Experimentally, unstrained SiO2 (P3221) has a volume of 12.55 Å³/atom (diffraction). According to PET-OMat-S (machine-learned potential), alpha-quartz SiO₂ (-0.5% biaxial strain in the (0001) plane) has a volume of 13 Å³ per atom. According to PBEsol, HgZnS2 [P3m1] (+0.5% biaxial strain in the (10-10) plane) has a volume of 22 Å³ per atom. Experimentally, unstrained WSe2 (P63/mmc) has a volume of 20.15 Å³/atom (diffraction). According to SevenNet-l3i5+D3(BJ) (machine-learned potential), 2H-WSe₂ (-0.5% biaxial strain in the (0001) plane) has a volume of 20 Å³ per atom. In experiments on unstrained WSi2 (I4/mmm), the volume is 13.48 Å³/atom (diffraction). At the PET-OMAD-S (machine-learned potential) level, hexagonal WSi₂ (+0.75% biaxial strain in the (10-10) plane) shows a volume of 13 Å³ per atom.